Simulation summary

LiZrNO (space group P-6m2) by PBEsol on HSE06 bands with spin–orbit coupling => μ_n (directional avg., T = 300 K) 92.72 cm²/(V s), μ_e,ab (300 K) 134.8 cm²/(V s), c-axis component of the electron mobility tensor at 300 K 8.581 cm²/(V s)
BaNiGa₂ (space group R-3m) by rev-vdW-DF2 => DOS near E_F (about ±0.2 eV) 0.763 states/eV per atom, ⟨v_F⟩ 4.306 10⁵ m/s
HfNiGe (space group P6₃mc) by PBEsol => elastic stiffness coefficient c33 245.2 GPa, elastic stiffness coefficient c44 107.0 GPa, direction-averaged Drude plasma frequency 2.007 eV, Drude ħω_p (ab-plane component) 2.203 eV, intraband plasma frequency ω_p (E ∥ c) 1.542 eV, ρ × λ (directional average) 41.69 10⁻¹⁶ Ω m²
Li₄Zn₄AsP₃ (space group Cm) by MACE-MPA-0+D3(BJ) (machine-learned potential) => polycrystalline shear modulus in the Voigt-Reuss-Hill approximation 35.63 GPa, Young's modulus E in the Hill approximation 92.61 GPa, maximum phonon frequency at Γ (simulation cell) 361.9 cm⁻¹, ΔE_mix vs. P63mc LiZnAs and P63mc LiZnP 2.320 meV per atom, ν (Hill average) 0.300, longitudinal wave velocity of the polycrystalline aggregate 5.441 km s⁻¹
ordered Sn₀.₆Si₀.₄ (space group Imm2), under uniaxial strain of -0.5% in the [010] direction by HSE12s => volume 28.4 Å3/atom
ordered Ga₀.₅Al₀.₅N (space group P3m1) by BLYP (remark: doubtful: it includes the strain energy of another functional's geometry) => heat of formation -0.93 eV/atom
SrNbNO₂ (space group P4mm), under +4.5% shear between [100] and [001] by HSEsol => calculated direct band gap 3.304 eV [measured: unstrained SrNbNO2 (perovskite, I4/mcm): band gap 1.8 eV (powder, UV-vis diffuse reflectance spectroscopy)]
GaAlNAs (space group P-4m2) by LDA => calculated energy band gap 0.00 eV
NaSrSeCl (space group R3m) by PBEsol => directionally averaged long-wavelength refractive index 1.952, signed birefringence (n_ε − n_ω) -0.111
V₂Al (space group I4/mmm) by HSE06 => θ_D from elastic constants 618.7 K
Mg₂CdZn₂Se₅ (space group R3m) by PBEsol => hole conductivity effective mass (directional harmonic mean) 0.393 m0, polycrystalline shear modulus in the Voigt-Reuss-Hill approximation 18.15 GPa, Young's modulus E in the Hill approximation 48.94 GPa, elastic stiffness coefficient c11 79.75 GPa, elastic stiffness coefficient c12 42.75 GPa
In₃Al₂P₃Sb₂ (space group R3m), under +0.75% shear between [11-20] and [0001] by r2SCAN => ⟨d_NN⟩ 2.538 Å, shortest center-to-vertex distance in the Sb coordination polyhedron 2.627 Å, first-shell Sb bond distance (max.) 2.815 Å
NaBaHgAs (space group F-43m) by r2SCAN => electron effective mass 0.20 m0
Mn₂IrIn (space group F-43m) by r2SCAN+rVV10 (remark: not the ground state) => heat of formation -0.26 eV/atom
Cs₂PdH₄ (space group P4₂/mnm), under uniaxial strain of +2.4% in the [001] direction by LDA => strain energy 0.498 meV per atom, uniaxial stress σ (positive in tension) 0.312 GPa
CdHgSeTe (space group R3m) by HSE06 => calculated direct band gap 0.189 eV
Zn₅S₃SeTe (space group R3m) by optPBE-vdW (remark: doubtful: the gap is so narrow that the bands may be inverted) => hole conductivity effective mass (directional harmonic mean) 0.266 m0
CdZn₃SeTeS₂ (space group Pmm2) by HLE16 => electron effective mass 0.22 m0
Sr₂CdSn₃ (space group Cm) by MACE-MPA-0 (machine-learned potential) (remark: without LO-TO splitting) => ω_max(Γ) 119 cm⁻¹
LuAlCO (space group P6₃mc) by PET-MAD-S 1.6 (machine-learned potential) => elastic stiffness coefficient c44 117.5 GPa, ν (Hill average) 0.220, longitudinal wave velocity of the polycrystalline aggregate 6.421 km s⁻¹, aggregate shear-wave velocity V_S 3.849 km s⁻¹, θ_D from elastic constants 544.4 K
CdAlCl4 (space group P-1) by SCAN+rVV10 => heat of formation -1.57 eV/atom
In₂Al₃PAs₄ (space group I-4m2), 4 GPa by PBEsol => volume 23.0 Å3/atom
SiGe7 (space group P-4m2) by optB86b-vdW => heat of formation 0.01 eV/atom
NbTi₂AlB (space group P4/mmm) by r2SCAN => lowest zone-center optical phonon frequency (negative if imaginary) 168.2 cm⁻¹